Simulation summary

With PET-OMat-S (machine-learned potential), we obtain for F6K2Ti (P-3m1) a volume of 15.6 Å3/atom. Experiment gives it a volume of 14.63 Å³/atom (diffraction). With PBE, we obtain for Ba2Cd4Mg3Mn (P4/nmm) a lattice parameter a of 4.737 Å and a lattice constant c of 25.80 Å. Calculations on AuSi3Sr (I4mm) (biaxial ε∥ = +0.75%, (001) plane) with PET-OMAD-S (machine-learned potential) yield a volume of 19.1 Å3/atom. Calculations on MgO2Sn (Aem2) with HSE06@PBE yield a theoretical bandgap energy of 1.80 eV. Calculations on ordered ZnSe0.5Te0.5 (P-6m2) with PBE yield an average nearest-neighbour interatomic distance of 2.765 Å, a lattice parameter a of 3.934 Å, a lattice constant c of 6.529 Å and a Zn-site bond length averaged over the 8 nearest neighbours of 2.915 Å. Calculations on Ba2NbO6Ru (P4/mmm) (under an applied pressure of 1.5 GPa) with SevenNet-0 (machine-learned potential) yield a volume of 13.8 Å3/atom. Calculations on Ru4Ge3C (R3) (+1.5% uniaxial strain along [0001]) with PBE (remark: without LO-TO splitting) yield a maximum zone-center phonon frequency (no LO-TO splitting) of 570 cm⁻¹. With r²SCAN, we obtain for NbPS2Sc (R3m) (biaxial ε∥ = -0.5%, (0001) plane) a theoretical bandgap energy of 0.00 eV.